Calculated properties

formula; space group; system; functional; remark; result; expt.
Cu2ZnGeS4; Ama2; -3% biaxial strain in the (001) plane; HSE06 hybrid DFT; doubtful: the cell may not be fully relaxed; "strong-absorption edge at α = 10 × 10⁴ cm⁻¹ 2.946 eV; optical reflectance for 589 nm light 21.69 %; n(589 nm) 2.739; optical constant k at λ = 589 nm 0.098; n(193 nm) 2.604; optical constant k at λ = 193 nm 1.302"; unstrained Cu2ZnGeS4 (I-4): refractive index = 2.65 (at 886 nm, variable-angle spectroscopic ellipsometry)
Sr₂ReCdO₆; No. 225; -; TASK; -; total magnetic moment per atom 0.10 μ_B/atom; -
Al5N3PAs; Imm2; -; r2SCAN meta-GGA; -; V/N 14.0 Å³/atom; -
Ti₃Mo; No. 71; -; DFT-LDA; -; "N(E) within ~0.2 eV of E_F 1.339 states/eV per atom; average v_F 2.688 10⁵ m/s"; -
Cs4Rb4ZnHgBi4; C2/m; at 1 GPa; HSE06 hybrid DFT; -; electron effective mass 0.24 m_0; -
LaN₂; No. 225; -; HSEsol; doubtful: the cell is unstable against strain in DFT; "stiffness matrix element C11 -174.7 GPa; stiffness matrix element C12 255.8 GPa; stiffness matrix element C44 39.82 GPa"; -
PbGeBr₄; No. 12; -; r2SCAN+rVV10; -; "theoretical density 5.158 g/cc; ⟨d_NN⟩ 2.859 Å; lattice parameter a 14.57 Å; unit-cell edge length b 4.164 Å; lattice parameter c 7.318 Å; β angle of the conventional unit cell 119.6 degrees"; -
AgSc₂CSn; No. 123; -; MACE-MPA-0 (machine-learned potential); -; bulk modulus B_0 100 GPa; -
MoZrTi2O8; P422; at 3 GPa; HSE06 hybrid DFT; -; maximum atom-resolved spin moment 1.706 μB; -
NbRu2Al; P4/mmm; -; MACE-MPA-0 (machine-learned potential); without LO-TO splitting; top zone-centre optical mode 350 cm⁻¹; -
1T-titanium ditelluride; No. 164; -3% equibiaxial strain in (11-20); DFT-LDA; -; "N(E) within ~0.2 eV of E_F 0.502 states/eV per atom; average v_F 4.148 10⁵ m/s"; -
BaTaP2; R-3m; -; HSE06 hybrid DFT; -; ΔE_f -0.87 eV per atom; -
Ga7N2P2As3; R3m; +1.2% shear strain between [0001] and [1-100]; r2SCAN meta-GGA; -; calculated bandgap 0.00 eV; -
InAlTeSe₂; No. 8; using the InAlTeS₂ cell parameters; HSE12s; -; calculated bandgap 1.19 eV; -
Zn₂GaMg; No. 51; uniaxial strain ε = +1% along [001]; r2SCAN meta-GGA; -; "lattice parameter a 4.030 Å; unit-cell edge length b 4.018 Å; lattice parameter c 8.152 Å; theoretical density 5.657 g/cc; ⟨d_NN⟩ 2.741 Å; shortest Mg–neighbor distance in the first coordination shell 2.845 Å"; -
In₂Ga₂Bi₂AsSb; No. 5; -; PBEsol+D3; -; N(E) within ~0.2 eV of E_F 0.055 states/eV per atom; -